Calculated properties

Task: estimate the LAK result for a neutral P-on-As antisite defect (site 4 of 5) in Al₆PAs₅ in P3m1 (periodic cell with 36 atoms).
Answer: computed width of the largest electronic gap close to EF 2.092 eV and computed energy of the lowest unoccupied state relative to the highest occupied state 2.092 eV

Task: estimate the r²SCAN result for MnPtSb in F-43m.
Answer: magnetic moment per atom 1.39 μB/atom
In experiments on MnPtSb (F-43m), the saturation moment per atom is 1.38 μB (C1b).

Task: estimate the GGA-PBE result for YNbO₄ in P2₁.
Answer: B0 134 GPa

Task: estimate the PW91 result for InGaAlN₃ in P3m1 (remark: doubtful: it includes the strain energy of another functional's geometry).
Answer: formation energy from the elements -0.66 eV atom⁻¹

Task: estimate the GGA-PBE result for a (11-20)-oriented surface of PdAu in P-6m2 (5.6 Å slab) (remark: doubtful: it includes the strain energy of another functional's geometry).
Answer: surface formation energy 1.25 J m-2

Task: estimate the r2SCAN+D3(BJ)-ATM result for HfZrGeTiO₈ in I-4 (remark: doubtful: the cell and its end members may not have kept one structure).
Answer: enthalpy of mixing ΔH_mix from the I-4 end members HfZr₂TiO₈ and HfGe₂TiO₈ 39.52 meV per atom

Q: What does revPBE give for a sheet of Sn3GeS4?
A: The computed energy band gap is 1.66 eV.

Q: What does GGA-PBE give for a (001)-oriented surface of strontianite (SrCO₃) in Pnma (12.7 Å slab) (remark: doubtful)?
A: The computed energy band gap is 3.62 eV.

Task: estimate the HSE03 result for a (11-20)-oriented surface of AlBN₂ in R3m (7.2 Å slab).
Answer: computed energy band gap 2.76 eV

Q: What does SevenNet-l3i5 (machine-learned potential) give for a (010)-oriented surface of Ge₇C in Cm (5.7 Å slab)?
A: The surface formation energy is 0.59 J m-2.

Q: What does GGA-PBEsol give for a (0001)-oriented surface of C40 TaSi₂ in P6₄22 (6.6 Å slab)?
A: The computed energy band gap is 0.00 eV.
In experiments on bulk TaSi2 (P6422), the band gap is 0 eV (a metal, no gap).

Q: What does LDA give for a neutral vacant Al site (site 2 of 2) in Al₂B₃N₅ in Cm (30-atom host supercell, chemical potentials taken from the elemental phases) (remark: doubtful: it includes the strain energy of another functional's geometry)?
A: The formation energy E_f is 7.46 eV.